First-principles data

| Compound | Symmetry | Case | Method | Remark | Result | experiment |
|---|---|---|---|---|---|---|
| wurtzite InAs | P6₃mc | +2% axial strain in the [112̄0] direction | DFT (r2SCAN) | - | a-axis length 4.308 Å; cell parameter along the c axis 7.060 Å; crystal density 5.481 g/cc; average distance from each atom to its closest neighbor 2.644 Å; shortest As–neighbor distance in the first coordination shell 2.644 Å; first-shell As bond distance (max.) 2.658 Å | unstrained InAs (sphalerite, F-43m): density 5.66 g/cm³; unstrained InAs (wurtzite, P63mc): a = 4.274 Å |
| Cd4Se3Te | Pmm2 | - | DFT (r2SCAN) | - | a-axis length 4.417 Å; cell parameter along the b axis 8.835 Å; cell parameter along the c axis 6.219 Å; crystal density 5.570 g/cc; average distance from each atom to its closest neighbor 2.679 Å | - |
| LaGaSe₂ | P2₁ | at p = 1 GPa | DFT-PBEsol | - | a-axis length 4.030 Å; cell parameter along the b axis 6.800 Å; cell parameter along the c axis 7.165 Å; crystal density 6.458 g/cc; average distance from each atom to its closest neighbor 2.707 Å; shortest Ga–neighbor distance in the first coordination shell 2.493 Å | - |
| MgB₂C₂ | Pnnm | - | DFT (r2SCAN) | - | a-axis length 4.617 Å; cell parameter along the b axis 7.202 Å; cell parameter along the c axis 2.766 Å; crystal density 2.526 g/cc; average distance from each atom to its closest neighbor 1.721 Å; mean interatomic distance between magnesium and its 12 nearest neighbouring atoms 2.395 Å | - |
| ullmannite-type IrBiSe | - | - | hybrid DFT (HSE06) | - | a-axis length 6.303 Å; crystal density 12.73 g/cc; average distance from each atom to its closest neighbor 2.593 Å; mean interatomic distance between selenium and its 4 nearest neighbouring atoms 2.591 Å | a = 6.29 Å, density 12.82 g/cm³ (pyrite type, 298 K, ordered, X-ray density) |
| ZnIn₄N₄S | R3m | - | DFT (r2SCAN) | - | a-axis length 3.576 Å; cell parameter along the c axis 44.14 Å; crystal density 6.244 g/cc; average distance from each atom to its closest neighbor 2.139 Å; shortest N–neighbor distance in the first coordination shell 1.947 Å; first-shell N bond distance (max.) 2.193 Å | - |
| Cd₂HgZnSe₄ | Cm | under biaxial strain of +0.8% in the (001) plane | hybrid DFT (HSE06) | - | a-axis length 14.28 Å; cell parameter along the b axis 4.298 Å; cell parameter along the c axis 7.350 Å; crystal density 6.038 g/cc; average distance from each atom to its closest neighbor 2.573 Å; shortest Hg–neighbor distance in the first coordination shell 2.655 Å | - |
| Ag₅Cu | P3̄m1 | - | DFT (r2SCAN) | - | a-axis length 2.874 Å; cell parameter along the c axis 13.75 Å; crystal density 10.18 g/cc; average distance from each atom to its closest neighbor 2.777 Å | - |
| ZnIn₂ | I4/mcm | - | DFT-PBEsol | - | a-axis length 6.889 Å; cell parameter along the c axis 5.464 Å; crystal density 7.558 g/cc; average distance from each atom to its closest neighbor 2.869 Å | - |
| Ta₃Pd₂ | I4/mmm | under biaxial strain of -2% in the (001) plane | DFT (r2SCAN) | - | a-axis length 3.219 Å; cell parameter along the c axis 15.92 Å; crystal density 15.21 g/cc; average distance from each atom to its closest neighbor 2.722 Å; shortest Ta–neighbor distance in the first coordination shell 2.690 Å; first-shell Ta bond distance (max.) 3.432 Å | - |
| Cs₂PtCl₂Br₂ | Pmm2 | under biaxial strain of -2% in the (001) plane | DFT (r2SCAN) | - | a-axis length 4.743 Å; cell parameter along the b axis 7.443 Å; cell parameter along the c axis 7.698 Å; crystal density 4.226 g/cc; average distance from each atom to its closest neighbor 2.702 Å; shortest Cs–neighbor distance in the first coordination shell 3.501 Å | - |
| Y2RuAl | P4/mmm | - | DFT (r2SCAN) | - | a-axis length 3.502 Å; cell parameter along the c axis 7.079 Å; crystal density 5.851 g/cc; average distance from each atom to its closest neighbor 3.001 Å | - |
| K₂HgBr₃Cl | Cm | - | DFT (r2SCAN) | doubtful: two programs disagree under PBEsol | a-axis length 14.93 Å; cell parameter along the b axis 4.354 Å; cell parameter along the c axis 8.252 Å | - |
| Ga₃AlPSb₃ | Cm | under biaxial strain of +1% in the (010) plane | DFT (r2SCAN) | - | a-axis length 14.13 Å; cell parameter along the b axis 4.204 Å; cell parameter along the c axis 7.387 Å; crystal density 4.861 g/cc; average distance from each atom to its closest neighbor 2.526 Å; shortest Ga–neighbor distance in the first coordination shell 2.394 Å | - |
| Be2Hg2STe3 | Pmm2 | -2% biaxial strain in the (001) plane | hybrid DFT (HSE06) | - | a-axis length 4.020 Å; cell parameter along the b axis 4.084 Å; cell parameter along the c axis 12.41 Å; crystal density 6.796 g/cc; average distance from each atom to its closest neighbor 2.494 Å; shortest Hg–neighbor distance in the first coordination shell 2.574 Å | - |
| Ti₂VCu | P4₂/mmc | - | DFT (r2SCAN) | - | a-axis length 4.875 Å; cell parameter along the c axis 4.837 Å; crystal density 6.072 g/cc; average distance from each atom to its closest neighbor 2.475 Å; mean interatomic distance between titanium and its 14 nearest neighbouring atoms 2.828 Å | - |
| MgCdSi₂P₄ | I4̄ | under biaxial strain of +1.2% in the (001) plane | hybrid DFT (HSE06) | - | a-axis length 5.767 Å; cell parameter along the c axis 10.19 Å; crystal density 3.105 g/cc; average distance from each atom to its closest neighbor 2.334 Å; shortest P–neighbor distance in the first coordination shell 2.255 Å; first-shell P bond distance (max.) 2.590 Å | - |
| Mn₂AuC | C2/m | - | DFT (r2SCAN) | - | a-axis length 5.062 Å; cell parameter along the b axis 2.928 Å; cell parameter along the c axis 6.800 Å; crystal density 10.86 g/cc; average distance from each atom to its closest neighbor 2.196 Å; mean interatomic distance between manganese and its 3 nearest neighbouring atoms 2.001 Å | - |
| PdAlTe4 | P-1 | - | DFT-PBEsol | - | a-axis length 4.054 Å; cell parameter along the b axis 6.637 Å; cell parameter along the c axis 6.733 Å; crystal density 7.119 g/cc; average distance from each atom to its closest neighbor 2.704 Å; mean interatomic distance between aluminum and its 6 nearest neighbouring atoms 2.765 Å | - |
| Ti2V3Ni | R-3m | - | DFT (r2SCAN) | - | a-axis length 4.857 Å; cell parameter along the c axis 12.40 Å; crystal density 6.040 g/cc; average distance from each atom to its closest neighbor 2.579 Å | - |
| BaIrF₆ | R3̄m | - | DFT (r2SCAN) | - | a-axis length 7.494 Å; cell parameter along the c axis 7.251 Å; crystal density 6.265 g/cc; average distance from each atom to its closest neighbor 2.049 Å; shortest Ba–neighbor distance in the first coordination shell 2.793 Å; first-shell Ba bond distance (max.) 2.876 Å | - |
| Ca6Se3O2 | C2/m | -1% biaxial strain in the (001) plane | DFT (r2SCAN) | - | a-axis length 6.529 Å; cell parameter along the b axis 11.71 Å; cell parameter along the c axis 6.728 Å; crystal density 3.436 g/cc; average distance from each atom to its closest neighbor 2.581 Å; shortest Se–neighbor distance in the first coordination shell 2.810 Å | - |
| Y3Zn2CdIn6 | C2/m | +1% uniaxial strain along [010] | DFT (r2SCAN) | - | a-axis length 11.03 Å; cell parameter along the b axis 6.456 Å; cell parameter along the c axis 7.767 Å; crystal density 7.202 g/cc; average distance from each atom to its closest neighbor 3.149 Å; shortest Y–neighbor distance in the first coordination shell 3.146 Å | - |
| Ta₂V₃Ni | R3̄m | - | DFT (r2SCAN) | - | a-axis length 4.902 Å; cell parameter along the c axis 12.41 Å; crystal density 11.06 g/cc; average distance from each atom to its closest neighbor 2.600 Å | - |
| CaNiAu | Imma | - | DFT (r2SCAN) | - | a-axis length 5.230 Å; cell parameter along the b axis 5.613 Å; cell parameter along the c axis 7.331 Å; crystal density 9.128 g/cc; average distance from each atom to its closest neighbor 2.750 Å | - |
| Al₃NP₂ | P3m1 | at p = 20 GPa | hybrid DFT (HSE06) | - | a-axis length 3.412 Å; cell parameter along the c axis 8.672 Å; crystal density 2.980 g/cc; average distance from each atom to its closest neighbor 2.043 Å; shortest P–neighbor distance in the first coordination shell 2.188 Å; first-shell P bond distance (max.) 2.237 Å | - |
| wurtzite CdTe | - | at p = 2 GPa | DFT (r2SCAN) | - | a-axis length 4.562 Å; cell parameter along the c axis 7.493 Å; crystal density 5.904 g/cc; average distance from each atom to its closest neighbor 2.798 Å; shortest Te–neighbor distance in the first coordination shell 2.798 Å; first-shell Te bond distance (max.) 2.801 Å | CdTe (P63mc) at ambient pressure: a = 4.57, c = 7.47 Å; CdTe (wurtzite, P63mc) at ambient pressure: density 5.9 g/cm³ (300 K) |
| B2 BeTi | - | - | DFT-PBEsol | - | a-axis length 2.905 Å; crystal density 3.854 g/cc; average distance from each atom to its closest neighbor 2.516 Å; mean interatomic distance between beryllium and its 8 nearest neighbouring atoms 2.516 Å | a = 2.94 Å (B2, CsCl type, metastable phase, approximate stoichiometry) |
| Lu₃HfPd₄ | Cm | -0.8% axial strain in the [001] direction | DFT (r2SCAN) | - | a-axis length 7.056 Å; cell parameter along the b axis 9.038 Å; cell parameter along the c axis 5.330 Å; crystal density 11.66 g/cc; average distance from each atom to its closest neighbor 2.758 Å; shortest Lu–neighbor distance in the first coordination shell 2.750 Å | - |
| Ti₂Cr | Cmcm | at p = 8 GPa | DFT (r2SCAN) | - | a-axis length 3.024 Å; cell parameter along the b axis 12.57 Å; cell parameter along the c axis 4.510 Å; crystal density 5.724 g/cc; average distance from each atom to its closest neighbor 2.422 Å; shortest Ti–neighbor distance in the first coordination shell 2.413 Å | - |
| MgZnO₂ | P6̄m2 | at p = 2 GPa | DFT (r2SCAN) | - | a-axis length 3.457 Å; cell parameter along the c axis 4.256 Å; crystal density 4.587 g/cc; average distance from each atom to its closest neighbor 1.996 Å; shortest O–neighbor distance in the first coordination shell 1.996 Å; first-shell O bond distance (max.) 2.128 Å | - |
| Hg2GeSiBi4 | I-4 | - | DFT (r2SCAN) | - | a-axis length 6.617 Å; cell parameter along the c axis 12.62 Å; crystal density 8.044 g/cc; average distance from each atom to its closest neighbor 2.767 Å | - |